First-principles data

compound & symmetry & system & observed & theory & remark & result \\
\hline
InLiO & P4/mmm, tetragonal & -2.25% biaxial strain in the (001) plane & - & GGA-PBEsol & - & lowest optical phonon at the zone centre (negative if imaginary) 89.77 cm⁻¹ \\
Al$_{3}$As$_{2}$Sb & P3m1, trigonal & +1% biaxial strain in the (0001) plane & - & SevenNet-0+D3(BJ) (machine-learned potential) & - & energy relative to the unstrained cell 1.744 meV/atom; mean in-plane stress, positive in tension 1.113 GPa \\
CrAl5 & P6322 & - & - & MACE-MPA-0 (machine-learned potential) & - & energy of formation -0.1 eV per atom \\
SnPtS2Se2 & Pm & - & - & optB86b-vdW & - & hole mass (harmonic mean over directions) 0.366 m_e \\
LaFe$_{4}$P$_{12}$ & Im-3, cubic & +2.25% biaxial strain in the (001) plane, other dimensions held & - & rev-vdW-DF2 & doubtful & density of states within about 0.4 eV of the Fermi level 0.305 states/eV per atom \\
SnSi$_{3}$O$_{8}$ & R3m, rhombohedral & - & - & SevenNet-0 (machine-learned potential) & - & energy of formation -2.4 eV per atom \\
15R-zinc sulfide & - & started as R3m (form 2) & - & WC & doubtful: it includes the strain energy of another functional's geometry & energy relative to the R3m (form 1) structure -0.37 meV/atom \\
barium fluoride (BaF$_{2}$) & P-62m, hexagonal & - & BaF2 (Fm-3m): smallest direct gap = 11.0 eV (far-UV reflectance) & HSE06@PBE & - & calculated smallest direct gap 8.594 eV \\